DFT results

beta-Sn (I4₁/amd), +2% biaxial strain parallel to (001)
functional: DFT (PBEsol)
DOS within ~0.2 eV of E_F: 0.487 states/eV per atom
average band velocity magnitude at E_F: 12.62 10⁵ m/s
strain energy: 7.220 meV atom⁻¹
average in-plane stress (tensile positive): 2.090 GPa

NiAs-type PtSb
functional: DFT (PBEsol)
DOS within ~0.2 eV of E_F: 0.449 states/eV per atom

SnNbH4 (R-3m)
functional: DFT (PBE)
DOS within ~0.2 eV of E_F: 0.413 states/eV per atom

C₄GeSi₃Ta₂ (P3m1)
functional: DFT (PBE)
DOS within ~0.2 eV of E_F: 0.467 states/eV per atom

NbSSe, sheet, +3% biaxial strain in its plane
functional: DFT (PBE)
DOS within ~0.2 eV of E_F: 1.035 states/eV per atom
strain energy: 23.48 meV atom⁻¹
average in-plane stress σ_2D (+ tensile, − compressive): 3.446 N/m

ZrTiN2 (P-3m1), on the lattice of ZrMoN2
functional: optB86b-vdW
DOS within ~0.2 eV of E_F: 0.547 states/eV per atom

BiTaC2 (P3m1)
functional: r2SCAN meta-GGA
DOS within ~0.2 eV of E_F: 0.327 states/eV per atom

ordered In₀.₅Ga₀.₅ (Aem2)
functional: PBEsol+D3(BJ)
DOS within ~0.2 eV of E_F: 0.230 states/eV per atom

vacancy-ordered double perovskite Cl₆Rb₂W (Fm3̄m)
functional: r2SCAN meta-GGA
DOS within ~0.2 eV of E_F: 1.183 states/eV per atom

As₂MoP₂W (Cm), uniaxial strain ∥ [001]: -1%
functional: vdW-DF-cx
DOS within ~0.2 eV of E_F: 0.193 states/eV per atom
strain energy: 1.055 meV atom⁻¹
uniaxial stress (tension positive): -2.230 GPa

S₃W (Imma)
functional: DFT (PBE)
DOS within ~0.2 eV of E_F: 0.546 states/eV per atom

rock-salt InAs (Fm-3m)
functional: DFT (PBEsol)
DOS within ~0.2 eV of E_F: 0.606 states/eV per atom
average band velocity magnitude at E_F: 8.182 10⁵ m/s

beta-AlNi
functional: DFT (PBE)
DOS within ~0.2 eV of E_F: 0.415 states/eV per atom
average band velocity magnitude at E_F: 7.325 10⁵ m/s

GdO₆V₂Y (P4/mmm), at the lattice parameters of LaGdV₂O₆
functional: DFT (PBE)
DOS within ~0.2 eV of E_F: 0.871 states/eV per atom
largest local spin magnetic moment μ_spin: 6.635 Bohr magnetons

AgAl₃ (Pm3̄m)
functional: WC
DOS within ~0.2 eV of E_F: 0.337 states/eV per atom
average band velocity magnitude at E_F: 13.40 10⁵ m/s

Hf₃N₅V₂ (R3̄m)
functional: MS2
DOS within ~0.2 eV of E_F: 0.471 states/eV per atom

A15 CoV₃, ε_biax = +1.6% in the (001) plane, all other strains zero
functional: DFT (PBE)
remark: doubtful
DOS within ~0.2 eV of E_F: 0.794 states/eV per atom

Ag3In4 (I4/mmm)
functional: r2SCAN meta-GGA
DOS within ~0.2 eV of E_F: 0.335 states/eV per atom

AlLa₂NiO₆ (P4/mmm)
functional: DFT (PBEsol)
DOS within ~0.2 eV of E_F: 0.190 states/eV per atom

AsTi (P6₃/mmc)
functional: DFT (PBEsol)
DOS within ~0.2 eV of E_F: 0.464 states/eV per atom

BiCuPd₂ (P6̄m2), at the lattice parameters of Pd₂CuSn
functional: optB88-vdW
DOS within ~0.2 eV of E_F: 0.468 states/eV per atom
average band velocity magnitude at E_F: 6.317 10⁵ m/s

cubic NZr
functional: vdW-DF
DOS within ~0.2 eV of E_F: 0.352 states/eV per atom
average band velocity magnitude at E_F: 9.792 10⁵ m/s

C₂SiW (P3m1), +2.25% biaxial strain parallel to (0001)
functional: DFT (PBE)
DOS within ~0.2 eV of E_F: 0.251 states/eV per atom
average band velocity magnitude at E_F: 4.674 10⁵ m/s
strain energy: 16.49 meV atom⁻¹
average in-plane stress (tensile positive): 9.729 GPa

CoNi₂Ru (R3̄m)
functional: DFT (PBEsol)
DOS within ~0.2 eV of E_F: 1.376 states/eV per atom
average band velocity magnitude at E_F: 2.843 10⁵ m/s
spin polarization near E_F: -33.79 %
largest local spin magnetic moment μ_spin: 1.681 Bohr magnetons
direction-averaged Drude plasma frequency: 6.295 eV
ω_p (basal plane): 6.895 eV

alpha-MnS (Fm3̄m), -1.2% biaxial strain parallel to (001)
functional: rev-vdW-DF2
remark: not the ground state
DOS within ~0.2 eV of E_F: 0.638 states/eV per atom
average band velocity magnitude at E_F: 5.486 10⁵ m/s
spin polarization near E_F: -20.71 %
largest local spin magnetic moment μ_spin: 3.875 Bohr magnetons
strain energy: 2.820 meV atom⁻¹
average in-plane stress (tensile positive): -2.241 GPa
measured: unstrained MnS (α, Fm-3m): ordered moment 5 μB (for Mn, low temperature, neutron diffraction)

tetragonal F₂Pd
functional: DFT (PBE)
DOS within ~0.2 eV of E_F: 0.767 states/eV per atom

O₆ReW, sheet, at the lattice parameters of WMoO₆
functional: DFT (PBE)
remark: doubtful
DOS within ~0.2 eV of E_F: 0.220 states/eV per atom

double perovskite Ba₂CoMoO₆
functional: DFT-LDA
DOS within ~0.2 eV of E_F: 0.452 states/eV per atom
spin polarization near E_F: -99.81 %
largest local spin magnetic moment μ_spin: 2.579 Bohr magnetons
measured: ordered moment 2 μB (for Co, 4 K, neutron diffraction)

Co₅Pd₂ (C2/m), +3% biaxial strain parallel to (100)
functional: LDA (VWN)
DOS within ~0.2 eV of E_F: 1.119 states/eV per atom
spin polarization near E_F: -71.64 %
largest local spin magnetic moment μ_spin: 1.808 Bohr magnetons

GaSeTeTl (P4mm), P = 6 GPa
functional: DFT-LDA
DOS within ~0.2 eV of E_F: 0.400 states/eV per atom
average band velocity magnitude at E_F: 8.416 10⁵ m/s

LiMg (P4/mmm)
functional: DFT-LDA
DOS within ~0.2 eV of E_F: 0.403 states/eV per atom
average band velocity magnitude at E_F: 9.094 10⁵ m/s

PtRhTa₆ (P4/mmm)
functional: DFT (PBEsol)
DOS within ~0.2 eV of E_F: 0.824 states/eV per atom